In₄NPAs₂ (#156) (+3% biaxial strain in the (10-10) plane, other dimensions held) was studied in SevenNet-0 (machine-learned potential) (remark: without LO-TO splitting), where its highest optical phonon frequency at Γ equals 446 cm-1.

Within r²SCAN, MgGa₂Si₂ (#139) is found to have a theoretical density of 3.937 g/cm³, an average distance from each atom to its closest neighbor of 2.621 angstrom, an a-axis lattice constant of 4.262 angstrom, a unit-cell parameter c of 10.21 angstrom and a Si-site bond length averaged over the 8 nearest neighbours of 2.768 angstrom.

chalcopyrite AgGaS2 (I-42d) was studied in mTASK, where its calculated minimum direct band gap equals 2.506 eV. In experiments on it, the band gap is 2.68 eV (chalcopyrite).

Within SevenNet-0 (machine-learned potential), Au₃GeBi₂ (#139) (remark: doubtful: it relaxed to a cell whose proportions differ from the given one's by over 8%) is found to have a lowest q = 0 optical phonon frequency ν_opt (minus sign if imaginary) of -45.18 cm-1.

Within r2SCAN+rVV10, CsK2BiF6 (R3) is found to have an E_form of -2.86 eV per atom.

Li₂SrGeS₄ (#121) was studied in PBEsol, where its theoretical density equals 3.078 g/cm³, its average distance from each atom to its closest neighbor equals 2.382 angstrom, its a-axis lattice constant equals 6.523 angstrom, its unit-cell parameter c equals 7.668 angstrom and its Sr-site bond length averaged over the 8 nearest neighbours equals 3.106 angstrom. Experiment gives it a density of 3.027 g/cm³ (tetragonal, calculated from X-ray cell) and a = 6.542, c = 7.751 Å (293 K, diffraction).

Within PET-OMat-S (machine-learned potential), Y₂Mn₃NiGe₄ (#21) is found to have a mean atomic volume of 16.8 Å³/atom.

CuAuCdGeS₃Te (#1) (at 1 GPa) was studied in HSE06, where its calculated bandgap energy equals 0.95 eV.

Within PBEsol, NbMoAs2 (Imm2) (remark: without LO-TO splitting) is found to have a highest optical phonon frequency at Γ of 301 cm-1.

ordered Nb₂Te₀.₅Se₀.₅ (#74) was studied in HISS, where its density of electronic states g(E) within roughly 0.4 eV on either side of the Fermi level equals 0.457 states/eV per atom.

Within r²SCAN, rutile-type ZrO₂ (#136) is found to have a lowest q = 0 optical phonon frequency ν_opt (minus sign if imaginary) of 119.8 cm-1, a direction-averaged lattice contribution to the thermal conductivity at 300 K of 18.28 W m⁻¹ K⁻¹, an in-plane (⊥ c) lattice thermal conductivity at 300 K of 16.15 W m⁻¹ K⁻¹, a lattice thermal conductivity κL along c at 300 K of 22.53 W m⁻¹ K⁻¹ and an isotopically pure lattice thermal conductivity κ_pure at 300 K, averaged over x, y and z of 18.54 W m⁻¹ K⁻¹. Measurements on ZrO2 (fluorite, Fm-3m) find a thermal conductivity of 2.1 W/(m K). Measurements on ZrO2 (phase not stated) find a thermal conductivity of 2 W/(m K) (273 to 1473 K).

Within r²SCAN, CaMg₂Ga₄ (#139) is found to have an a-axis lattice constant of 7.003 angstrom, a unit-cell parameter c of 5.699 angstrom, a theoretical density of 4.367 g/cm³ and an average distance from each atom to its closest neighbor of 2.789 angstrom.

Within PBEsol, La₂Au (#164) (on the lattice of La2Ir) (remark: without LO-TO splitting) is found to have a highest optical phonon frequency at Γ of 109 cm-1.

Within PBEsol, InAlPAs (#160) is found to have a calculated bandgap energy of 1.16 eV.

CrRh₃ (#194) was studied in optB86b-vdW, where its total magnetic moment per atom equals 0.16 Bohr magnetons per atom.

PbSi5C6 (P-4m2) was studied in PBEsol, where its mean atomic volume equals 11.4 Å³/atom.

Within HSEsol+SOC, Pd₃Cu (#25) is found to have a mean atomic volume of 13.9 Å³/atom.

Within HSE06, Zr2NbN (P63/mmc) is found to have a calculated bandgap energy of 0.00 eV.

SnGe5C2 (R3m) (-1.5% biaxial strain in the (0001) plane) was studied in r²SCAN, where its (0001) out-of-plane strain equals 0.424 %.

Within DD-r2SCANH, ordered Sc₀.₅Al₀.₅N (#123) (-2.4% biaxial strain in the (001) plane) is found to have a calculated bandgap energy of 1.55 eV.

Within PBEsol, RbLiH₂I₄ (#23) is found to have a harmonic mean of the directional hole effective masses of 0.713 m₀, a Voigt–Reuss–Hill shear modulus of 4.70 GPa, an E_VRH of 12.13 GPa, a VRH Poisson's ratio of 0.290 and a polycrystalline longitudinal sound velocity of 2.049 km/s.

Within r²SCAN, Lu2SSeH2 (P-3m1) is found to have a lowest q = 0 optical phonon frequency ν_opt (minus sign if imaginary) of 89.73 cm-1, a relative permittivity εr (electronic contribution, averaged over directions) of 7.648, an orientationally averaged refractive index in the long-wavelength limit of 2.765 and a refractive index difference ne − no of -0.045.

Within r²SCAN, La₂CoRh₂Ni (#12) (-0.8% uniaxial strain along [010]) is found to have a calculated bandgap energy of 0.00 eV.

Pb2FeO2F2 (I4/mmm) was studied in r2SCAN+rVV10, where its mean atomic volume equals 15.3 Å³/atom.

Within r2SCAN+SOC, Li3SbS4 (P-43m) (+1% biaxial strain in the (001) plane) is found to have a strain-induced change in total energy of 0.536 meV per atom and an average in-plane normal stress (+ tensile, − compressive) of 0.391 GPa.

Within PBEsol, Ga₂AlAs₃ (#156) is found to have a lowest q = 0 optical phonon frequency ν_opt (minus sign if imaginary) of 54.95 cm-1, a direction-averaged lattice contribution to the thermal conductivity at 300 K of 32.13 W m⁻¹ K⁻¹, an in-plane (⊥ c) lattice thermal conductivity at 300 K of 34.78 W m⁻¹ K⁻¹, a lattice thermal conductivity κL along c at 300 K of 26.83 W m⁻¹ K⁻¹ and an isotopically pure lattice thermal conductivity κ_pure at 300 K, averaged over x, y and z of 32.55 W m⁻¹ K⁻¹.

Within LDA, SbSeCl (#12) (+3% biaxial strain in the (100) plane) is found to have a mean atomic volume of 26.4 Å³/atom.

Within HSE06, scheelite-type BaMoO4 (I41/a) (+2.4% uniaxial strain along [100]) is found to have a calculated minimum direct band gap of 5.549 eV. In the lab, unstrained BaMoO4 (I41/a) shows a band gap of 4.43 eV (Urbach fit of absorption edge).

Rb₃AuBr₂ (#71) (on the lattice of Rb3AuI2) was studied in HSE06, where its average distance from each atom to its closest neighbor equals 3.633 angstrom and its Br-site bond length averaged over the 6 nearest neighbours equals 3.659 angstrom.

Within PBEsol, MgZn₅Te₆ (#25) is found to have a static dielectric constant ε0 of 10.9.

SrIr₂Zn (#166) was studied in PBEsol (remark: doubtful: two programs disagree under PBEsol), where its polarization-averaged intraband plasma energy equals 2.506 eV and its (ρλ)_c equals 199.8 10⁻¹⁶ Ω m².

Zr2VS2Se4 (P3m1) was studied in rVV10, where its total magnetic moment per atom equals 0.12 Bohr magnetons per atom.